Computed values

BTe in P-3m1 by r²SCAN+rVV10 => V/N 21 Å^3/atom
In3Al2SbS6 in C2/m, no. 12 by hybrid DFT (HSE06) => V/N 22 Å^3/atom
TiSeHI in R3m, no. 160 by PET-OMat-S+D3(BJ) (machine-learned potential) => V/N 18 Å^3/atom
ScAuZnIn in F-43m, no. 216 by DFT (PBEsol) => V/N 18 Å^3/atom
CaLaPt in Cmcm, no. 63 by hybrid DFT (HSE06) => V/N 32 Å^3/atom
Sr2HfSnO6 in C2/m, no. 12 by r²SCAN+rVV10 => V/N 13 Å^3/atom
Ga2BN2Sb in Cm, no. 8 by hybrid DFT (HSE06) => V/N 15 Å^3/atom
CaNiGeSi2 in I4mm by optB88-vdW => V/N 17 Å^3/atom
Sc2CSb in P63/mmc, no. 194 by CHGNet 0.3.0 (machine-learned potential) => V/N 19 Å^3/atom
Y3TiO in Pm-3m, no. 221 by OFR2 (remark: doubtful) => V/N 22 Å^3/atom
Ba2In2O5 in P4/mmm, no. 123 by DFT (LDA) => V/N 16 Å^3/atom; vs experiment: Ba2In2O5 (Ima2): volume 16.97 Å³/atom (diffraction)
Ti3Sn in Pm-3n, no. 223 by PET-OMAD-S (machine-learned potential) => V/N 17 Å^3/atom
Sc2SnSi3O11 in P1 by HSE06+D3(BJ) => V/N 14 Å^3/atom
Y2LaInO in P4/mmm by DFT (LDA) => V/N 22 Å^3/atom
NbRuNiAl in I-4m2, no. 119 by DFT (LDA) => V/N 13 Å^3/atom
Mg4TeS3 in P-43m by DFT (PBEsol) => V/N 25 Å^3/atom